Computed values

At the r2SCAN+D3(BJ) level, WSSe (space group Pm) (+2.25% uniaxial strain along [001]) shows a calculated minimum direct energy gap of 1.383 eV. Measurements on WSSe (alloy, P63/mmc) find an optical gap of 1.77 eV (1 layer, micro-photoluminescence peak). At the mBEEF level, LiPd<sub>2</sub>Sb (space group Fm-3m, #225) shows an average volume per atom of 15.4 Å³ per atom. According to DFT-HSE06, YPd<sub>2</sub>Sb (space group Fm-3m, #225) has an E<sub>form</sub> of -1.11 eV atom⁻¹. According to MS2, wurtzite aluminum nitride (applied [1-100]–[11-20] shear of +4.5%) has a calculated energy band gap of 4.61 eV. Experiment gives unstrained AlN (2H, P63mc) a band gap of 6.2 eV (300 K). According to PBEsol+DMFT, Fe<sub>3</sub>Pd<sub>3</sub>Ni<sub>2</sub> (space group Pmmm, #47) has a maximum long-time d-shell magnetic moment in the paramagnetic phase of 2.783 μB and a largest instantaneous d-shell magnetic moment of 2.923 μB. According to r2SCAN+D3(BJ)-ATM, C<sub>3</sub>H<sub>12</sub>AlN (space group R3m, #160) (under 3 GPa pressure) (remark: doubtful) has a reciprocal of the direction-averaged inverse hole effective mass of 2.280 m₀. According to DFT-PBEsol, Rb<sub>2</sub>AgHoF<sub>6</sub> (space group I4/m, #87) has a magnetization M of 0.40 μB per atom. At the TM level, Zr<sub>3</sub>TiO<sub>8</sub> (space group P-43m, #215) (under 5 GPa pressure) shows a reciprocal of the direction-averaged inverse hole effective mass of 2.279 m₀.